Calculated properties

scandium copper phosphide ScCu$_{4}$P$_{2}$, (11-20)-oriented film, around 8 Å in thickness, indices relative to the ordered structure's axes, outermost Cu exchanged for Co
functional: GGA-PBEsol
density of states within about 0.2 eV of the Fermi level: 0.842 states/eV per atom
spin polarisation near the Fermi level: -40.62 %
largest spin moment on one atom: 1.186 μB

chromium aluminum fluoride CrAlF$_{6}$ (#163), Zn atom occupying an Al lattice site (Zn$_{\mathrm{Al}}$), 1/6 substitution
functional: r2SCAN+rVV10
calculated widest gap near the Fermi level: 3.137 eV
calculated gap between filled and empty levels: 0.000 eV

intermetallic Ru$_{2}$CoNi$_{2}$Al$_{5}$ (#99), neutral Co vacancy (V$_{\mathrm{Co}}$), 40-atom simulation cell
functional: GGA-PBEsol
density of states within about 0.4 eV of the Fermi level: 0.447 states/eV per atom
spin polarisation near the Fermi level: 0.36 %
net spin moment of the cell: 0.697 μB
largest spin moment on one atom: 0.351 μB

Rb2AuCuTe2, (100) film, about 8 Å thick (on the ordered crystal's own axes)
functional: TASK
electron affinity: 1.1 eV

intermetallic BaMgZnGa$_{2}$ (#119), (100) facet, d$_{slab}$ = 4.5 Å
functional: LDA
work function: 2.2 eV

IrTaSi (No. 62), Bi atom occupying an Ir lattice site, on 1 of 8 sublattice sites
functional: r²SCAN
substitution energy: 7.3 eV

tetradymite (Bi$_{2}$Te$_{2}$S), I atom occupying a Te lattice site (I$_{\mathrm{Te}}$), 1/14 substitution
functional: HSE06+D3(BJ)
calculated widest gap near the Fermi level: 0.439 eV
calculated gap between filled and empty levels: 0.000 eV
lab value: undoped Bi2Te2S (R-3m): band gap = 0.22 eV (polycrystal, from the Seebeck coefficient against temperature)

palladium nickel boride PdNi$_{2}$B (#63), (001) facet, d$_{slab}$ = 13.3 Å
functional: r2SCAN+rVV10
surface energy: 2.6 J/m2

ZrVRh6 (P4/mmm)
functional: optB88-vdW
density of states within about 0.4 eV of the Fermi level: 0.799 states/eV per atom

HfTiFeIr (F-43m), (110) surface, 4.4 Å film
functional: GGA-PBEsol
density of states within about 0.2 eV of the Fermi level: 0.889 states/eV per atom
largest spin moment on one atom: 0.000 μB

β-TeO$_{3}$
functional: r2SCAN+SOC
calculated widest gap near the Fermi level: 1.950 eV
calculated gap between filled and empty levels: 1.950 eV
lab value: band gap = 3.25 eV (VF3-type rhombohedral (phase I, beta-TeO3), powder)

VAl12 (Im-3)
functional: r²SCAN
lattice constant a: 7.525 Å

cobalt vanadium oxide CoVO$_{4}$ (#63), (100) facet, d$_{slab}$ = 8.1 Å
functional: r2SCAN+rVV10
remark: doubtful
surface energy: 2.5 J/m2

magnesium rhodium cobalt boride Mg$_{2}$Rh$_{5}$CoB$_{2}$ (#127), neutral Mg vacancy (V$_{\mathrm{Mg}}$), 40 atoms per supercell, pure elements as reference
functional: optPBE-vdW
remark: doubtful: it includes the strain energy of another functional's geometry
formation energy: 2.8 eV

Hf3ZrIr4Sn4 (Pm)
functional: SevenNet-l3i5 (machine-learned potential)
remark: doubtful: it relaxed to a cell whose proportions differ from the given one's by over 8%
volume: 20 Å³/atom

ScPo (#194)
functional: PET-MAD-S 1.6 (machine-learned potential)
volume: 28 Å³/atom
lab value: volume = 26.50 Å³/atom (diffraction)